MACE-MPA-0 (machine-learned potential) gives ScNb$_3$Al$_{12}$ (P4mm) a cell volume per atom of 16.0 Å³/atom. DFT-PBE predicts that chalcopyrite copper indium telluride has a crystallographic density D$_x$ of 5.755 g/cm3, a ⟨d$_{NN}$⟩ of 2.671 angstrom, a unit-cell edge length a of 6.293 angstrom, a c lattice constant of 12.64 angstrom and a ⟨d$_{NN}$⟩ (Te site, 4-fold coordination) of 2.735 angstrom. Measurements on CuInTe2 (I-42d) find a density of 6 g/cm³ (chalcopyrite) and a = 6.179, c = 12.36 Å.